[PET-OMat-S (machine-learned potential)] W4TeS7, sheet: mixing enthalpy ΔH_mix with respect to WTe2 and WS2 in the same 2D structure = 5.414 meV/atom
[DFT (r2SCAN)] Rb2KAsF6 (Fm-3m): lattice parameter along the a axis = 9.075 angstrom, mass density = 3.546 g/cc, average distance from each atom to its closest neighbor = 2.325 angstrom, nearest-neighbor distance averaged over F atoms = 2.047 angstrom
[MACE-MPA-0 (machine-learned potential)] rock-salt LaN (Fm-3m): volume per atom = 18.6 Å3/atom [measured: volume = 18.50 Å³/atom (diffraction)]
[PBE0@PBE] orthorhombic ordered Sn0.5Si0.5O2 (1 0 0) surface (Pmn21), t_film = 7.4 Å: ionisation energy = 8.24 eV